Simulation summary

Sn4SiGeN8 (space group Pm), Al substituting for Sn (site 3 of 4), 25% Al / r²SCAN (remark: doubtful: the cell isn't fully relaxed) / total magnetization of the cell 0.255 μ_B / largest atomic spin magnetic moment 0.093 μ_B
CuW (space group No. 67) / GGA-PBE / DOS at E_F 0.515 states/eV per atom
CdMg3O6Zn2 (space group No. 156), neutral missing O atom (v_{O}) (next to 1 Mg and 3 Zn), 36-site supercell, all Δμ = 0 relative to the elemental phases / DFT-LDA / formation energy 5.06 eV
NiCu2Al (space group F-43m), (110) surface, 10.1 Å film / GGA-PBEsol / electronic density of states near the Fermi level (within about 0.2 eV) 0.474 states/eV per atom
ordered W0.25Mo0.75 (space group No. 166) / DFT-LDA / electronic density of states near the Fermi level (within about 0.2 eV) 0.592 states/eV per atom / avg. Fermi velocity v_F 7.446 10⁵ m/s
Ga4AlP2As3 (space group I-4m2), (100) surface, 3.9 Å film / GGA-PBEsol / average nearest-neighbor distance 2.340 Å / film thickness (nucleus to nucleus) 3.313 Å / shortest interatomic distance 2.285 Å
NiSi4Ti(101) surface (space group No. 123), 6.3 Å thick film / r²SCAN / work function 5.00 eV
2H-MoSe2, +3.6% biaxial strain in the (0001) plane / rev-vdW-DF2 / lattice parameter a 3.396 Å / unit-cell parameter c 12.85 Å; vs measured: unstrained MoSe2 (hexagonal, P63/mmc): a = 3.29, c = 12.9 Å (298 K)
trigonal GeSb2Te4(10-11) surface, 3.7 Å thick film / GGA-PBE / work function 4.88 eV
Al2AsInSr (space group No. 156), Sb-for-As substitution (Sb_{As}), site fraction 1/6 / GGA-PBEsol / substitution energy E_sub 0.41 eV
ordered K0.5Na0.5HSe (space group No. 6) / GGA-PBE / hole conductivity effective mass (directional harmonic mean) 0.782 m_0
O2Sn(0001) surface (space group No. 152), 8.3 Å thick film / HSE06@PBE / computed E_g^dir 3.464 eV; vs measured: bulk O2Sn (P42/mnm): band gap = 3.6 eV (300 K, optical)
TiMoC (space group I-4m2), N substituting for C (next to 2 Mo and 4 Ti), 25% N / DFT-LDA / electronic density of states near the Fermi level (within about 0.4 eV) 0.679 states/eV per atom
HfSSe (space group No. 164), P-for-S substitution (P_{S}), doped with 12.5% phosphorus / r2SCAN+D3(BJ) / lattice parameter a 3.685 Å / unit-cell parameter c 11.86 Å / mean dopant-site bond length (CN = 3) 2.556 Å / relative change in mean atomic volume -1.528 %
CoScTe (space group No. 215), neutral Co antisite on the Sc site (Co_{Sc}) (4-fold site), 24-site supercell, all Δμ = 0 relative to the elemental phases / MACE-MPA-0 (machine-learned potential) / formation energy 2.74 eV
wurtzite SiGe (space group P63mc), In substituting for Si, 12.5% In / DFT-LDA / computed E_LUMO − E_HOMO 0.000 eV
rock-salt ClCs(001) surface, 13.8 Å thick film / HSE06@PBE / E_vac − E_VBM 6.79 eV; vs measured: ClCs (Pm-3m): ionisation energy = 7.71 eV (photoelectric threshold)
FeMoSi2 (space group P21) / PW91 / electronic density of states near the Fermi level (within about 0.2 eV) 0.755 states/eV per atom / degree of spin polarisation around E_F -1.15 % / largest atomic spin magnetic moment 0.707 μ_B
Ge3Ni2(10-10) surface (space group No. 164), 3.5 Å thick film / WC / work function 4.56 eV
Mg2O6SiTi (space group No. 8), neutral missing O atom (v_{O}) (next to 1 Si), 30-site supercell, all Δμ = 0 relative to the elemental phases / GGA-PBE / formation energy 5.74 eV
w-AlN / LAK (remark: doubtful: it includes the strain energy of another functional's geometry) / E_form -1.61 eV atom⁻¹; vs measured: formation enthalpy = -318 kJ/mol (298.15 K)
MoSSe, 2D form / HSE / CBM depth below vacuum 3.65 eV
anti-CdI2-type Ag2F(11-20) surface, 7.6 Å thick film / GGA-PBE / γ_surf 0.58 J/m2
RhPbBi (space group Ima2), (010) surface, 6.7 Å film / PET-OMAD-S (machine-learned potential) / γ_surf 0.43 J/m2